crystal; symmetry; system; method; result; measured
InAl5As3Sb3; P3m1; -; HSE06 hybrid DFT; "unit-cell edge length a 4.241 Å; c lattice constant 20.80 Å; density 4.304 g/cm3; average nearest-neighbor distance ⟨d_NN⟩ 2.552 Å; shortest Sb–neighbor distance in the first coordination shell 2.627 Å; longest Sb–X distance (X = first-shell neighbor) 2.666 Å"; -
L10 FeNi; -; +1% biaxial strain in the (110) plane; r2SCAN meta-GGA; "unit-cell edge length a 2.510 Å; c lattice constant 3.562 Å; density 8.474 g/cm3; average nearest-neighbor distance ⟨d_NN⟩ 2.499 Å; shortest Ni–neighbor distance in the first coordination shell 2.499 Å; longest Ni–X distance (X = first-shell neighbor) 2.530 Å"; "unstrained FeNi (P4/mmm): a = 2.533, c = 3.582 Å (diffraction); unstrained FeNi (tetrataenite, P4/mmm): density = 8.28 g/cm³"
PtSSe; P3m1; -; r²SCAN+D3(BJ); "unit-cell edge length a 3.638 Å; density 8.579 g/cm3; average nearest-neighbor distance ⟨d_NN⟩ 2.446 Å; shortest S–neighbor distance in the first coordination shell 2.409 Å; longest S–X distance (X = first-shell neighbor) 2.419 Å"; -
AlB2-type scandium diboride; -; -1.5% uniaxial strain along [0001]; GGA-PBEsol; "unit-cell edge length a 3.135 Å; c lattice constant 3.437 Å; density 3.781 g/cm3; average nearest-neighbor distance ⟨d_NN⟩ 2.038 Å; shortest Sc–neighbor distance in the first coordination shell 2.496 Å; longest Sc–X distance (X = first-shell neighbor) 2.496 Å"; unstrained ScB2 (AlB2 type, P6/mmm): a = 3.146, c = 3.517 Å, density = 3.67 g/cm³ (298 K)